Simulation summary

According to r²SCAN, FrCsAt2 (space group P4/mmm) (-1.6% isotropic strain within the (001) plane) has a strain energy per atom of 2.100 meV/atom and a direction-averaged in-plane stress σ_ip (positive for tension) of -0.397 GPa. At the r²SCAN level, PbB2ZrS5O (space group P1) shows a total (electronic + ionic) dielectric constant of 25. According to GGA-PBEsol, AgCu5 (space group R32) (cell parameters taken from RhCu5) has a ρλ along the c-axis of 8.733 10⁻¹⁶ Ω m². According to HISS, La2PtSe (space group R-3m) has an atomic volume of 29 Å³ per atom. According to AM05, Tl4SbBi3 (space group P-43m) has a D(E) averaged from about 0.2 eV below to about 0.2 eV above E_F of 0.182 states/eV per atom. According to r2SCAN+D3(BJ), NaAgF2 (space group P21/m) (+1% uniaxial strain along [100]) has an atomic volume of 13 Å³ per atom. At the r²SCAN level, YTi2Al4 (space group I4/mmm) shows a phonon-limited in-plane resistivity ρ_ab at 300 K of 43.76 μΩ-cm, a phonon contribution to the c-axis resistivity at 300 K of 28.04 μΩ-cm, a λ of 0.400 and an electron MFP at 300 K of 4.294 nm. At the r²SCAN level, Mo4S7Te (space group R3m) shows an atomic volume of 19 Å³ per atom. At the GGA-PBEsol level, MgCdTeS (space group Pm) (+1.8% shear strain between [001] and [010]) shows a strain energy per atom of 0.330 meV/atom and a shearing stress of 0.208 GPa. According to rev-vdW-DF2, silver dicyanamide (space group Cmcm) has an atomic volume of 14 Å³ per atom. In experiments on AgC2N3 (Pnma), the volume is 14.53 Å³/atom (diffraction). According to HSE, Lu4Al3N7 (space group R3m) has an atomic volume of 11 Å³ per atom. At the GGA-PBEsol level, tetragonal SiS2 (space group I-42d) (+1% uniaxial strain along [100]) shows an atomic volume of 22 Å³ per atom. In experiments on unstrained SiS2 (I-42d), the volume is 21.34 Å³/atom (diffraction). According to GGA-PBEsol, SrPdZnGa2 (space group I-4m2) (remark: without LO-TO splitting) has a highest optical phonon frequency at Γ of 197 cm-1. At the GGA-PBEsol level, CaMgPb (space group P4/nmm) (under an applied pressure of 2 GPa) shows a calculated bandgap of 0.0 eV. According to r²SCAN, Mg2ZnCdO4 (space group I-4) has a lowest optical phonon frequency at Γ (imaginary shown as negative) of 124.7 cm-1, a mean clamped-ion dielectric constant of 3.670, a directionally averaged long-wavelength refractive index of 1.916 and a Δn (n_e − n_o) of 0.009. According to GGA-PBEsol, BeCd3Se4 (space group I-42m) has an atomic volume of 25 Å³ per atom.